1. Sc2Pd2Si3 (Cmcm): r²SCAN interband ε2 (0.5 eV) 41, interband ε2 (0.75 eV) 28, interband ε2 (1 eV) 24, interband ε2 (1.25 eV) 23, interband ε2 (1.5 eV) 23, interband ε2 (2 eV) 20
2. CuPdTe3 (copper palladium telluride) (P2_1/m, no. 11): r²SCAN+rVV10 states at the Fermi level per eV per atom of its element (Cu 3d) 0.18, states at the Fermi level per eV per atom of its element (Pd 4d) 0.25, states at the Fermi level per eV per atom of its element (Te 5s) 0.025, states at the Fermi level per eV per atom of its element (Te 5p) 0.46
3. Pb2KSbCl8 (P2/m, no. 10): HSE06 computed least direct gap 3.51 eV, computed band gap with spin-orbit coupling 2.61 eV, computed least direct gap with spin-orbit coupling 3.02 eV
4. CuMnGaS3 (copper manganese gallium sulfide) (Cm, no. 8): r²SCAN shifted to the HSE06 gap refractive index at 589 nm (nearly perpendicular to the bc plane) 2.76, refractive index at 589 nm (at 45° from b) 2.81, refractive index at 589 nm (at 45° from c) 2.82
5. MgTi4Zn5 (P4/mmm): r²SCAN electrons per atom (filled shells, Ti 3d) 3.2, band centre from the Fermi level (filled shells, Ti 3d) -1.48 eV, electrons per atom (filled shells, Zn 3d) 9.9, band centre from the Fermi level (filled shells, Zn 3d) -7.34 eV
6. YNi2Sn (P63/mmc): r²SCAN permittivity at 633 nm (ε1) -3.3, permittivity at 633 nm (ε2) 12
7. Yb2ScNbO6 (ytterbium scandium niobium oxide) (Fm-3m, no. 225): r²SCAN energy above hull 218 meV/atom, cohesive energy 6.39 eV/atom, density 7.52 g/cm³, formation energy with spin-orbit coupling -3.214 eV/atom
8. BiSe2 (bismuth selenide) (P1, no. 1): r²SCAN+rVV10 mean electron mass 0.30 m_e
9. 21H-SiC: r²SCAN electron mass (in the ab plane) 0.32 m_e; vs measured: SiC (4H, P63mc): electron mass 0.42 m_e (in the basal plane, 298 K)
10. C6H5IN2O2 (P-1, no. 2): r²SCAN+rVV10 volume 11.5 Å³/atom; vs measured: volume 12.03 Å³/atom (150 K, diffraction)
11. LaPdGa (P-62m): r²SCAN unscreened plasma energy of free electrons 3.20 eV, least unscreened plasma energy over polarisations 2.84 eV, lowest plasmon 12.69 eV, sunlight absorbed by an opaque piece 42 %, daylight through a 10 nm film 24 %, width of hyperbolic range 0.00 eV
12. Pt2Te (C2/m): r²SCAN colour CIELAB (L*) 82, colour CIELAB (a*) 0.00, colour CIELAB (b*) 3, colour CIELAB (C*) 3
13. Rb2Li2ThS4 (rubidium lithium thorium sulfide) (C2/m, no. 12): r²SCAN+rVV10 electron density of states mass 1.7 m_e, effective density of conduction states at 300 K 5.5e+19 per cm³, distance to the next conduction band 0.85 eV, hole mass 2.7 m_e, hole density of states mass 4.0 m_e, effective density of valence states at 300 K 2e+20 per cm³
14. Sc6RuBi2 (P-62m): r²SCAN site moments (Ru) 0.07 μB
15. RbLaGeC4N8 (I-4, no. 82): r²SCAN electrons per atom (filled shells, N 2p) 3.9, band centre from the valence band top (filled shells, N 2p) -3.00 eV
16. Sc3Co2RuSn3 (P-62m): r²SCAN states at the Fermi level per eV per atom of its element (Sc 3d) 0.51, states at the Fermi level per eV per atom of its element (Co 3d) 0.77, states at the Fermi level per eV per atom of its element (Ru 4d) 0.65, states at the Fermi level per eV per atom of its element (Sn 5s) 0.012, states at the Fermi level per eV per atom of its element (Sn 5p) 0.30
17. Ag4PdF5 (silver palladium fluoride) (I4/m, no. 87): r²SCAN resistivity times mean free path along worst axis 299 ×10⁻¹⁶ Ω m²
18. Rh-Pt-Au compound RhPt6Au (C2/m, no. 12): r²SCAN net moment 0.43 μB/atom
19. Ta-V-Mo compound TaV2Mo2 (R-3m, no. 166): r²SCAN states at the Fermi level per eV per atom of its element (Ta 5d) 0.46, states at the Fermi level per eV per atom of its element (V 3d) 1.02, states at the Fermi level per eV per atom of its element (Mo 4d) 0.35
20. LaPdCrO6 (lanthanum palladium chromium oxide) (P-31c, no. 163): r²SCAN computed band gap 0.39 eV
21. Ni11Ge2Se4 (P4mm, no. 99): r²SCAN+rVV10 mean Bader charge (Ni) 0.09 e, mean Bader charge (Ge) 0.22 e, mean Bader charge (Se) -0.37 e
22. CaBeF4 (calcium beryllium fluoride) (I4_1/amd, no. 141): r²SCAN electron density of states mass 0.60 m_e, effective density of conduction states at 300 K 1.2e+19 per cm³, distance to the next conduction band 1.02 eV, hole mass 6.5 m_e, hole density of states mass 8.3 m_e, effective density of valence states at 300 K 6e+20 per cm³
23. Ba-Ca-Mg compound Ba4Ca3Mg (P4/mmm, no. 123): r²SCAN field gradient Vzz (Mg) 0.00 ×10²¹ V/m²
24. RbKPtS2 (rubidium potassium platinum sulfide) (Imm2, no. 44): r²SCAN+rVV10 nearest neighbours (Pt–S) 2.37 Å, nearest neighbours (K–S) 3.29 Å, nearest neighbours (Rb–S) 3.29 Å
25. AgInAl4Te8 (silver indium aluminum telluride) (C2, no. 5): r²SCAN+rVV10 elastic constant (C46) 0.2 GPa
26. CoRuS2 (cobalt ruthenium sulfide) (P-4m2, no. 115): r²SCAN+rVV10 interband ε2 (0.5 eV) 5.9, interband ε2 (0.75 eV) 3.5, interband ε2 (1 eV) 15, interband ε2 (1.25 eV) 15, interband ε2 (1.5 eV) 14, interband ε2 (2 eV) 19
27. Sc-Mg-Ga compound ScMgGa (P6_3/mmc, no. 194): r²SCAN states at the Fermi level per eV per atom of its element (Sc 3d) 1.19, states at the Fermi level per eV per atom of its element (Ga 4s) 0.006, states at the Fermi level per eV per atom of its element (Ga 4p) 0.45
28. Rb3Hg2F9 (rubidium mercury fluoride) (P-3m1, no. 164): r²SCAN net moment 0.00 μB/atom
29. BaAu2SnSe3S (P1): r²SCAN+rVV10 shifted to the HSE06 gap refractive index at long wavelengths 2.71, electronic permittivity 7.32, refractive index at 589 nm 3.09, birefringence at long wavelengths 0.263, birefringence at 589 nm 0.395, onset of direct absorption at 1 per μm 2.23 eV
30. C4H12Cl2PdS2 (P2_1/c, no. 14): r²SCAN+rVV10 field gradient Vzz (S) -17.0 ×10²¹ V/m², field gradient's asymmetry (S) 0.66, quadrupole coupling size (S) 28.5 MHz, highest NQR line (S) 15.2 MHz, field gradient Vzz (Cl) 19.0 ×10²¹ V/m², field gradient's asymmetry (Cl) 0.14
31. Ti-V-Mn compound Ti4VMn (C2/m, no. 12): r²SCAN site moments (V) 1.49 μB, site moments (Mn) -3.34 μB
32. Ra2MgMoO6 (Fm-3m): r²SCAN highest NQR line (O) 0.379 MHz